First-principles data

Task: estimate the DFT-LDA result for V4O7 in P-1.
Answer: atomic volume 9.2 Å^3/atom
Measurements on it find a volume of 9.82 Å³/atom (diffraction).

Q: What does BEEF-vdW give for monoclinic KYbW2O8?
A: The atomic volume is 13.8 Å^3/atom.

Task: estimate the optB86b-vdW result for layered perovskite La2Ti2O7 in P2_1.
Answer: atomic volume 12.7 Å^3/atom
Experiment gives it a volume of 12.65 Å³/atom (diffraction).

Task: estimate the revPBE result for BaSm2Ti4O12 in Pm.
Answer: atomic volume 12.9 Å^3/atom

Task: estimate the BLYP result for monoclinic Al2Mo3O12.
Answer: atomic volume 16.3 Å^3/atom

Task: estimate the rev-vdW-DF2 result for Ag2PdO2 in Immm.
Answer: atomic volume 13.7 Å^3/atom
As measured, it has a volume of 13.56 Å³/atom (diffraction).

Q: What does optB86b-vdW give for Li2WO4-I?
A: The atomic volume is 13.7 Å^3/atom.
As measured, Li2WO4 (R-3) has a volume of 13.61 Å³/atom (diffraction).

Task: estimate the vdW-DF-cx result for LaPt in Cmcm.
Answer: atomic volume 24.4 Å^3/atom

Q: What does revPBE give for Sc5Si3 in P6_3/mcm?
A: The atomic volume is 20.0 Å^3/atom.

Task: estimate the BLYP result for Cr2GaC in P63/mmc.
Answer: atomic volume 11.8 Å^3/atom

Task: estimate the r2SCAN meta-GGA result for KBaB5O9 in P21/c.
Answer: atomic volume 12.5 Å^3/atom
Measurements on KBaB5O9 (P21/c) find a volume of 12.29 Å³/atom (296 K, diffraction).

Task: estimate the revPBE result for Zn3In2S6 in P3m1.
Answer: atomic volume 23.0 Å^3/atom
In experiments on Zn3In2S6 (P3m1), the volume is 22.29 Å³/atom (diffraction).